Calculated properties

[HSE06] TiPtSi [F-43m]: calculated maximum gap around the Fermi energy = 1.624 eV, calculated highest occupied to lowest unoccupied eigenvalue gap = 1.624 eV
[PBEsol] TaMoN2 [P3m1], neutral hydrogen interstitial defect, supercell size: 32 atoms: near-Fermi-level density of states (DOS, window half-width ≈ 0.4 eV) = 0.371 states/eV per atom
[r2SCAN] ZnCd2Hg3S3Te3 [Cm], neutral antisite tellurium on the mercury sublattice (site 2 of 2), supercell size: 36 atoms: calculated highest occupied to lowest unoccupied eigenvalue gap = 0.120 eV
[PBE] CrMn2O6, two-dimensional structure: largest atomic spin magnetic moment = 2.804 μB
[PBEsol] Sb3GaSe4Te2, two-dimensional structure: a-axis length = 4.004 Å, unit-cell edge length b = 7.018 Å, mean nearest-neighbour (NN) spacing = 2.753 Å, vertical distance between the top and bottom atoms = 6.747 Å, average distance between Se and its 3 nearest neighbours = 2.796 Å
[r2SCAN] TiN, substitutional oxygen on the nitrogen site, 1 of 16 replaced: substitutional energy = -1.64 eV
[non-SCC DFTB+LJ (tight binding)] BN [Fmm2]: calculated min. direct gap = 3.841 eV [experiment: BN (hexagonal (layered), P63/mmc): smallest direct gap = 6.42 eV (film, 300 K, photocurrent excitation spectroscopy)]
[r2SCAN] TaGe2 [P3212], neutral hydrogen interstitial defect, supercell size: 27 atoms, chemical potential limit: Ge-rich (remark: doubtful: it includes the strain energy of another functional's geometry): E_form = 1.06 eV
[MACE-MPA-0 (machine-learned potential)] ordered AlP0.25Sb0.25As0.5 [I-4]: Voigt–Reuss–Hill shear modulus = 35.24 GPa, Hill-averaged Young's modulus = 91.74 GPa, frequency of the highest optical mode at Γ in the computed cell = 369.9 1/cm, ΔH_mix relative to Al4PAs3 (I-42m) and Al4PSb3 (I-42m) = 16.92 meV/atom, isotropic Poisson ratio (VRH) = 0.301, Vickers hardness (empirical model) = 5.322 GPa
[r2SCAN] B4AlNSb4 [Cm], neutral antisite aluminum on the boron sublattice (site 3 of 4), supercell size: 30 atoms: average outward displacement of the defect's nearest neighbors = 0.232 Å, maximum host-atom displacement = 0.255 Å
[SevenNet-0 (machine-learned potential)] CuZnSe2 [R3m]: formation energy from the elements = -0.39 eV per atom
[r2SCAN] ordered Sn1.5Ge0.5C(11-20) [P3m1], slab thickness = 5.7 Å: specific surface energy = 0.56 J/m²
[PBEsol+D3] BaCu2As2 [I4/mmm]: near-Fermi-level density of states (DOS, window half-width ≈ 0.2 eV) = 0.471 states/eV per atom
[PBEsol] Ta2O5 [Pmmn], substitutional chlorine on the oxygen site (site 3 of 3), doped with 2.5% chlorine: calculated maximum gap around the Fermi energy = 2.256 eV, calculated highest occupied to lowest unoccupied eigenvalue gap = 0.000 eV [experiment: undoped Ta2O5 (phase not stated): band gap = 4.2 eV (300 K)]
[PW91] ordered BiSbSe0.5Te2.5, two-dimensional structure: VBM depth below vacuum = 5.15 eV
[vdW-DF-cx] MgPbO2 [P4mm], neutral lead vacancy (site 1 of 3), pure-element reservoirs, 24-atom supercell (remark: doubtful: it includes the strain energy of another functional's geometry): E_form = 3.43 eV